DFT results

| crystal | symmetry | case | theory | remark | result | measured |
|---|---|---|---|---|---|---|
| W2Mo2Ge3Si5 | P4mm | - | optB88-vdW | - | formation energy -0.03 eV atom⁻¹ | - |
| AgZn2AlS4 | I-42m | - | WC | - | theoretical electronic band gap 1.96 eV | - |
| NbNi2In | P4/mmm | - | SCAN | - | electronic density of states near the Fermi level (within about 0.2 eV) 0.564 states/eV per atom; mean carrier speed at the Fermi energy 3.799 10⁵ m/s | - |
| Ba2SrF6 | Immm | - | PBE0 | - | theoretical smallest direct gap 9.522 eV | - |
| TiRuAl5 | P4/mmm | - | PBEsol | - | ρ(300 K) 16.0 μΩ·cm | - |
| AlCoRuNi | Pmmm | - | r2SCAN | doubtful | formation energy -0.31 eV atom⁻¹ | - |
| GeSi4C4Sn | I-4 | - | PBEsol | - | formation energy 0.16 eV atom⁻¹ | - |
| BNT | Imm2 | lattice parameters set to NaBiHf2O6 values | HSE06 | - | theoretical electronic band gap 4.19 eV | unstrained Bi0.5Na0.5TiO3 (rhombohedral perovskite, R3c): band gap = 3.3 eV |
| ZrAuAl | P6_3/mmc | - | PBEsol | - | formation energy -0.65 eV atom⁻¹ | - |
| Nb3FeRh2 | P4/mmm | - | PBEsol | - | polycrystalline shear wave velocity 2.630 km/s; elastic-constant Debye temperature T_D 359.1 K | - |
| LaYSc2Au4Ga4 | C2/m | - | PET-OMAD-S (machine-learned potential) | - | lowest optical phonon frequency at Γ (imaginary shown as negative) 26.31 cm⁻¹ | - |
| GePb2Si2C4Sn | P1 | -0.5% [001] uniaxial strain | HSE06 | - | mean atomic volume 15.9 Å^3/atom | - |
| ScAl2N3 | I-4m2 | - | SevenNet-0 (machine-learned potential) | - | formation energy -1.45 eV atom⁻¹ | - |
| Sr2Pd3 | Immm | - | PET-OMat-S (machine-learned potential) | without LO-TO splitting | highest optical phonon frequency at Γ 175 cm⁻¹ | - |
| magnesium orthogermanate | Cmc2_1 | - | r2SCAN | - | average ε_∞ 3.391; polarization-averaged long-wavelength refractive index 1.841 | Mg2GeO4 (Fd-3m): refractive index = 1.769 (powder, at 589 nm, grain immersion in white light) |
| Ta2TiVSi4 | Pmm2 | - | PBEsol | without LO-TO splitting | highest optical phonon frequency at Γ 421 cm⁻¹ | - |
| Sc6AlSnC2 | Fm-3m | - | PET-OMAD-S (machine-learned potential) | - | mean atomic volume 17.9 Å^3/atom | - |
| Ta4AlGe | I422 | - | HSE06 | - | mean atomic volume 16.8 Å^3/atom | - |
| AuPd4In | P3m1 | - | r2SCAN | - | formation energy -0.11 eV atom⁻¹ | - |
| Mo2Zn2C | P6_3/mmc | - | PBEsol | - | electronic density of states near the Fermi level (within about 0.2 eV) 0.782 states/eV per atom | - |
| elemental silicon-III | - | - | PET-OMat-S (machine-learned potential) | without LO-TO splitting | highest optical phonon frequency at Γ 448 cm⁻¹ | Si (diamond cubic, Fd-3m): highest zone-centre phonon = 520 cm⁻¹ (single crystal, micro-Raman) |
| ordered MgTe0.25Se0.75 | Pm-3m | (111)-plane biaxial strain: -1% | HISS | - | mean atomic volume 21.6 Å^3/atom | - |
| Ga7AlN5As3 | P3m1 | -3% biaxial strain in the (0001) plane | LDA | - | electronic density of states near the Fermi level (within about 0.4 eV) 0.115 states/eV per atom | - |
| Hf2ZrPb3 | Cmmm | - | PBEsol | - | elastic-constant Debye temperature T_D 189.5 K | - |